First-principles data

Task: estimate the r2SCAN meta-GGA result for TiV2SiC4 [Pmm2].
Answer: cell volume per atom 11.5 A^3/atom

Q: What does r2SCAN meta-GGA give for Gd2S3-type Y<sub>2</sub>O<sub>3</sub>?
A: The cell volume per atom is 12.8 A^3/atom.
When Y2O3 (Ia-3) is measured, the volume is 14.81 Å³/atom (diffraction).

Task: estimate the r2SCAN meta-GGA result for orthorhombic MnGa [Cmcm, No. 63].
Answer: cell volume per atom 14.7 A^3/atom

Task: estimate the DFT-LDA result for LaCu2BiO2S2 [P4mm].
Answer: cell volume per atom 15.6 A^3/atom

Q: What does GGA-PBEsol give for Pt2Mo-type MoNi<sub>2</sub> [Immm, No. 71]?
A: The cell volume per atom is 11.9 A^3/atom.

Q: What does r2SCAN meta-GGA give for orthorhombic Li<sub>3</sub>Lu<sub>2</sub>ScPt<sub>3</sub>Ge<sub>3</sub> [Imm2, No. 44]?
A: The cell volume per atom is 16.1 A^3/atom.

Q: What does HSE06+D3 give for trigonal BiSF [P3m1, No. 156] (remark: doubtful: it relaxed to a cell whose proportions differ from the given one's by over 8%)?
A: The cell volume per atom is 21.4 A^3/atom.

Q: What does GGA-PBEsol give for tetragonal CsBe<sub>4</sub>P<sub>3</sub> [P4/mmm, No. 123]?
A: The cell volume per atom is 16.6 A^3/atom.

Task: estimate the DFT-LDA result for tetragonal SrC<sub>2</sub> ((100)-plane biaxial strain: -0.5%).
Answer: cell volume per atom 17.6 A^3/atom
In the lab, unstrained SrC2 (I4/mmm) shows a volume of 19.09 Å³/atom (diffraction).

Task: estimate the r2SCAN meta-GGA result for monoclinic BiTaO<sub>4</sub> [P2/c, No. 13].
Answer: cell volume per atom 13.3 A^3/atom
Experiment gives BiTaO4 (Pnna) a volume of 13.72 Å³/atom (diffraction).

Q: What does r2SCAN meta-GGA give for rhombohedral Sc<sub>2</sub>S<sub>3</sub> [R-3c, No. 167]?
A: The cell volume per atom is 21.2 A^3/atom.

Task: estimate the PET-MAD-S 1.6 (machine-learned potential) result for monoclinic CsK<sub>2</sub>In<sub>2</sub>I<sub>5</sub> [C2/m, No. 12].
Answer: cell volume per atom 46.3 A^3/atom